## Lu<sub>3</sub>S<sub>4</sub> (space group C2/m)
GGA-PBEsol results
calculated E<sub>g</sub>: 0.00 eV

## hexagonal HgO
BLYP+D3(BJ) results
calculated E<sub>g</sub>: 1.28 eV
observed: HgO (Pnma): band gap 2.21 eV (300 K)

## ZnCdSe2 (space group P3m1), 1 + 1 superlattice
HSE results
calculated E<sub>g</sub>: 1.76 eV
observed: ZnCdSe2 (alloy, F-43m): band gap 2.1 eV (experimental value quoted from Adachi's 2009 compilation)

## Cs<sub>2</sub>GeCl<sub>5</sub>Br (space group I4mm)
PBE0 results
calculated E<sub>g</sub>: 3.78 eV